Task: estimate the vdW-DF-cx result for NiMo in Pm-3m.
Answer: volume per atom 13.0 Å³ per atom

Q: What does GFN1-xTB (tight binding) give for Ga5InN6 in P3m1 ((0001) plane strained biaxially by -1%)?
A: The volume per atom is 13.4 Å³ per atom.

Task: estimate the DFT (PBEsol) result for LaP3O9 in C2221.
Answer: volume per atom 13.9 Å³ per atom
As measured, it has a volume of 13.90 Å³/atom (diffraction).

Q: What does DFT (PBEsol) give for Ge3Si2 in R-3m (+2.4% biaxial strain in the (0001) plane)?
A: The volume per atom is 22.4 Å³ per atom.